Calculated properties

Task: estimate the DFT (PBEsol) result for Cu substituting for Pt (4-fold site) in Y2Pt3AuAl4 (space group P-4m2) (1 in 12).
Answer: substitutional energy 1.37 eV

Q: What does DFT (PBEsol) give for substitutional Mn on the Ru site (next to 1 Co, 4 Ru, 8 Si and 1 W) in WRu3CoSi5 (space group P4mm) (1 in 12)?
A: The near-Fermi-level density of states (DOS, window half-width ≈ 0.4 eV) is 0.477 states/eV per atom.

Task: estimate the DFT (PBEsol) result for La3MnGa3Ge2(10-10) surface (space group P-62m) (12.4 Å film) (remark: not the ground state).
Answer: mean distance to the closest neighbouring atom 2.746 Å, slab thickness between the outermost nuclei 11.07 Å and min. internuclear distance 2.659 Å

Q: What does DFT (PBEsol) give for a (101) surface slab of TaAu (about 8 Å thick ({221} on the underlying cubic axes), with Pd for the outermost Au)?
A: The vacuum work function is 4.41 eV.

Q: What does hybrid DFT (HSE06) give for a neutral N vacancy in Ti3InN2 (space group P63/mmc) (48-atom cell, from the pure elements) (remark: doubtful: it includes the strain energy of another functional's geometry)?
A: The formation enthalpy is 3.38 eV.

Q: What does HSE12 give for Ta3Sn (space group Pm-3n)?
A: The near-Fermi-level density of states (DOS, window half-width ≈ 0.4 eV) is 0.715 states/eV per atom.

Q: What does DFT (PBEsol) give for Fe2PdMn5Co (space group Cm) (remark: doubtful)?
A: The near-Fermi-level density of states (DOS, window half-width ≈ 0.4 eV) is 1.240 states/eV per atom, the maximum local spin moment is 2.492 μ_B and the Fe2PdMn6–Fe2PdCo6 mixing energy (C2/m endmembers as reference) is -17.05 meV/atom.

Q: What does PET-OMat-S (machine-learned potential) give for Ti2Ru4PtAl3 (space group R3m)?
A: The formation enthalpy is -0.85 eV/atom.

Q: What does r2SCAN+SOC give for the neutral W vacancy (site 2 of 6) in ZrTaW14 (space group Cmmm) (32-atom cell, from the pure elements) (remark: doubtful: it includes the strain energy of another functional's geometry)?
A: The formation enthalpy is 4.25 eV.

Task: estimate the DFT (PBEsol) result for NiAuSnSb (space group P3m1).
Answer: formation enthalpy -0.24 eV/atom

Q: What does SevenNet-l3i5 (machine-learned potential) give for ordered CdSiSb0.5As1.5 (space group C2)?
A: The Hill-averaged shear modulus GH is 17.41 GPa, the Young's modulus (Voigt–Reuss–Hill average) is 46.92 GPa, the highest zone-center phonon frequency of the computed cell is 322.4 cm-1, the CdSiAs2–CdSiSb2 mixing energy (I-42d endmembers as reference) is 16.77 meV/atom, the ν (Hill average) is 0.347 and the longitudinal sound speed in the polycrystalline material is 3.879 km s⁻¹.

Task: estimate the DFT-LDA result for ordered Zr0.8Ti0.2Zn(110) surface (space group P4/mmm) (4.6 Å film).
Answer: vacuum work function 4.29 eV

Task: estimate the DFT (PBEsol) result for Hf3Ru2Ni(110) surface (space group P4/mmm) (4.5 Å film).
Answer: calculated energy gap 0.00 eV

Q: What does r2SCAN+SOC give for Au3SnSb2(100) surface (space group I4/mmm) (8.0 Å film)?
A: The vacuum work function is 4.64 eV.

Q: What does HISS give for FeCoNi3(001) surface (space group Cmcm) (6.9 Å film)?
A: The calculated energy gap is 0.00 eV.

Q: What does DFT (r2SCAN) give for a (110) surface slab of Zr2NbIn (about 12 Å thick, with Pb for the outermost In)?
A: The vacuum work function is 4.30 eV.

Q: What does hybrid DFT (HSE06) give for Ca3PdIn3Ge2(10-10) surface (space group P-62m) (6.3 Å film)?
A: The calculated energy gap is 0.00 eV.

Q: What does hybrid DFT (HSE06) give for Hg2GeTe4 (space group Fmm2)?
A: The calculated energy gap is 1.18 eV.
In experiments on Hg2GeTe4 (I-4), the band gap is 0.4 eV (polycrystal, Goldsmid-Sharp estimate from the measured Seebeck maximum).

Q: What does BEEF-vdW give for substitutional Sb on the Se site (site 2 of 3) in ordered In0.25Ga0.75Te0.25Se0.75 (space group P3m1) (1 in 12) (remark: doubtful: it includes the strain energy of another functional's geometry)?
A: The substitutional energy is 1.50 eV.

Q: What does DFT-LDA give for Hf2TaS3Te3 (space group Cm)?
A: The near-Fermi-level density of states (DOS, window half-width ≈ 0.2 eV) is 0.421 states/eV per atom.

Q: What does DFT (r2SCAN) give for substitutional Tl on the Ga site in Ba5Ga2Al3Sn (space group P-6m2) (1 in 6)?
A: The near-Fermi-level density of states (DOS, window half-width ≈ 0.4 eV) is 0.416 states/eV per atom.

Q: What does hybrid DFT (HSE06) give for the (11-20) surface of MgYAu2Zn2 (space group P-3m1) (6.7 Å film)?
A: The calculated energy gap is 0.00 eV.

Task: estimate the DD-RSH-CAM result for BaSrMgSi2O7 (space group P2_1).
Answer: calculated energy gap 8.54 eV

Q: What does MACE-MPA-0 (machine-learned potential) give for Pt7Ag5(001) surface (space group C2/m) (6.9 Å film)?
A: The surface energy γ is 1.14 J m-2.

Task: estimate the hybrid DFT (HSE06) result for the (010) surface of Li2O (space group Pnma) (9.3 Å film).
Answer: electron affinity χ 0.91 eV

Q: What does MS-B86bl give for FeCoPtNi(100) surface (space group I-4m2) (5.5 Å film) (remark: doubtful: it includes the strain energy of another functional's geometry)?
A: The surface energy γ is 2.39 J m-2.

Task: estimate the DFT (PBEsol) result for Sb substituting for Ge (site 2 of 3) in SnGe3Si10 (space group R3m) (1 in 9).
Answer: substitutional energy 1.03 eV

Task: estimate the TM result for LiO8 (space group P-1) (remark: doubtful: a missing or small moment may come from starting with too little spin, or none).
Answer: near-Fermi-level density of states (DOS, window half-width ≈ 0.4 eV) 0.324 states/eV per atom

Q: What does hybrid DFT (HSE06) give for the neutral Te vacancy (next to 3 Hf) in a sheet of Hf2PtSe4Te2 (27-atom cell, from the pure elements) (remark: doubtful)?
A: The formation enthalpy is 2.20 eV.

Q: What does r2SCAN+SOC give for a neutral H interstitial defect in ordered W0.25Mo0.75 (space group Pm-3n) (32-atom cell, W-rich) (remark: doubtful: it includes the strain energy of another functional's geometry)?
A: The formation enthalpy is 0.28 eV.

Task: estimate the DFT (PBEsol) result for ordered PbS0.25Se0.25Te0.5 (space group Cm).
Answer: min. internuclear distance 2.975 Å

Q: What does BEEF-vdW give for neutral Ir on the Zn site in Fe2IrZn (space group Cmmm) (32-atom cell)?
A: The near-Fermi-level density of states (DOS, window half-width ≈ 0.4 eV) is 0.881 states/eV per atom, the spin polarization around the Fermi energy is -17.38 %, the net μ_spin per cell is 40.58 μ_B and the maximum local spin moment is 2.423 μ_B.